PET-OMat-S (machine-learned potential) predicts that orthorhombic ZnSiO₃ (Ibam, No. 72) (under uniaxial strain of -2% in the [001] direction) has an atomic volume of 14 Å^3/atom. When unstrained ZnSiO3 (C2/c) is measured, the volume is 11.05 Å³/atom (diffraction). HLE16 gives orthorhombic In₆S₂OSe₆ (Imm2, No. 44) (remark: doubtful) a hole effective mass (harmonic mean over directions) of 3.494 m_e. HSE06 gives orthorhombic Fe₅Ge₂ (Ibam, No. 72) a magnetic moment per atom of 1.9 μ_B/atom. OFR2 predicts that orthorhombic LaRu₂CP (Cmcm, No. 63) (remark: doubtful: it includes the strain energy of another functional's geometry) has an enthalpy of formation of -0.7 eV/atom. HSE06 predicts that rhombohedral Li₇TaO₆ (R3, No. 146) (+0.75% shear, axes [0001] and [11-20]) has a theoretical lowest direct band-gap energy E_dir of 6.371 eV, a median photon energy hν for optical transitions of 11.31 eV, a ΔE vs. the undeformed cell of 0.131 meV atom⁻¹ and a shear stress of 0.629 GPa. SevenNet-l3i5 (machine-learned potential) gives trigonal Pb₃SrTa₂O₉ (P-3m1, No. 164) an enthalpy of formation of -2.2 eV/atom. N12-SX predicts that orthorhombic Bi₂Al₃P₃S₃ (Pmm2, No. 25) has a theoretical lowest direct band-gap energy E_dir of 0.768 eV. HSE06 gives orthorhombic Sc₂Al₂B₃N₇ (Imm2, No. 44) a theoretical lowest direct band-gap energy E_dir of 2.577 eV. vdW-DF2 gives sudovikovite (PtSe₂) (+3.6% shear, axes [1-100] and [11-20]) a theoretical band gap E_g of 0.0 eV. In experiments on PtSe2 (1T, P-3m1), the band gap is 0.62 eV (film, bilayer, scanning tunneling spectroscopy). SCAN predicts that tetragonal Tl₅AuO₂Se (P4/mmm, No. 123) has a D(E) averaged from about 0.2 eV below to about 0.2 eV above E_F of 0.171 states/eV per atom. LDA predicts that In2Cu2BiSb (P-4m2) has a lowest ω_opt(Γ) (< 0 if imaginary) of 53.94 1/cm. HSE06 gives cubic TlYbBr₃ (Pm-3m, No. 221) (remark: 4f levels left out) a theoretical lowest direct band-gap energy E_dir of 4.780 eV, a G_VRH of 11.34 GPa, an E_VRH of 29.34 GPa, a C11 of 54.60 GPa, a C12 of 8.25 GPa and a C44 of 6.72 GPa. PBEsol gives a freestanding sheet of WMo₂ReS₈ a work function Φ of 4.1 eV. MACE-MPA-0 (machine-learned potential) predicts that orthorhombic IrRh₂Fe₃Co₂ (Fmmm, No. 69) has a B_0 of 185 GPa. PET-OMAD-S (machine-learned potential) predicts that PbHg2SeTe2 (Cm) has an enthalpy of formation of -0.1 eV/atom. PBEsol predicts that rhombohedral MgMoN₂ (R-3m, No. 166) has a D(E) averaged from about 0.2 eV below to about 0.2 eV above E_F of 0.315 states/eV per atom, an average band velocity magnitude at E_F of 4.468 10⁵ m/s, a G_VRH of 153.5 GPa, an E_VRH of 380.7 GPa, a C11 of 470.6 GPa and a C12 of 112.9 GPa.